Compound; Space group; System; Functional; Remark; V/N [Å³/atom]; experiment
CuS (cupric sulfide); P6₃mc, No. 186; -; DFT (PBEsol); -; 17.0; CuS (P63/mmc): volume = 17.01 Å³/atom (diffraction)
NbWMo₂Si₈; I4̄m2, No. 119; -; DFT (PBE); -; 13.9; -
ordered Al₀.₆Ga₀.₄P₀.₂As₀.₈; R3m, No. 160; -; DFT (PBEsol); -; 22.3; -
ordered Ta₁.₅Nb₀.₅O₅; Pm, No. 6; +1% (001) biaxial strain; DFT (PBEsol); -; 14.0; -
ordered CuS₀.₅Se₀.₅; P3m1, No. 156; -; DFT (PBE); -; 19.3; -
AgZn; P4/mmm, No. 123; -; MACE-MPA-0 (machine-learned potential); -; 16.1; AgZn (Pm-3m): volume = 15.72 Å³/atom (diffraction)
CrMnV₂O₈; C2/m, No. 12; -0.5% (001) biaxial strain; DFT-LDA; -; 11.0; -
Pb₂ZrNbO₆; P4/mmm, No. 123; at 10 GPa; DFT (PBEsol); -; 13.0; -
SnSi3CGe3; Cm; +1.2% uniaxial strain along [001]; GFN1-xTB (tight binding); -; 20.6; -
MnCoNi; P3m1, No. 156; -3% (0001) biaxial strain; MACE-MPA-0 (machine-learned potential); -; 10.5; -
SiO₂ (silicon dioxide); Ima2, No. 46; -; PBE+D3; doubtful: it relaxed to a cell whose proportions differ from the given one's by over 8%; 16.8; SiO2 (P3121): volume = 12.56 Å³/atom (diffraction)
Ti₄NbN₅; R3̄m, No. 166; -; DFT (PBEsol); -; 9.5; -
CoZnTe₂; P4̄m2, No. 115; -; MACE-MPA-0 (machine-learned potential); -; 27.0; -
PtNiCu₆; P4/mmm, No. 123; +3% (001) biaxial strain; PET-OMat-S (machine-learned potential); -; 12.3; -
WZ indium(III) arsenide; -; -1% (112̄0) biaxial strain; DFT-LDA; -; 27.3; unstrained InAs (F-43m): volume = 27.79 Å³/atom (diffraction)
zinc-blende indium(III) phosphide; -; +2% (001) biaxial strain; SCAN; -; 25.9; unstrained InP (F-43m): volume = 25.41 Å³/atom (diffraction)
α-Sr₂VO₄; -; -1.5% (110) biaxial strain; DFT (PBEsol); -; 12.6; unstrained Sr2VO4 (I4/mmm): volume = 13.22 Å³/atom (diffraction)
Sr3VMnO8; R3m; +3% biaxial strain in the (0001) plane; DFT (PBEsol); -; 14.2; -
Ge₂BiGaS₅; P3m1, No. 156; -; rev-vdW-DF2; doubtful: it relaxed to a cell whose proportions differ from the given one's by over 8%; 21.6; -
chalcopyrite zinc silicon diarsenide; -; -; SevenNet-l3i5 (machine-learned potential); -; 22.3; -
HfMoCo₄; F4̄3m, No. 216; -; AM05; -; 12.2; -
ZrSiO4; F-43m; -; AM05; -; 23.6; ZrSiO4 (I41/amd): volume = 10.97 Å³/atom (diffraction)
ordered Ta₀.₅Nb₀.₅Bi; C2, No. 5; -; PET-OMat-S+D3(BJ) (machine-learned potential); -; 22.5; -
Ga₂AlAs₃; I4̄m2, No. 119; -; vdW-DF-cx; -; 23.6; -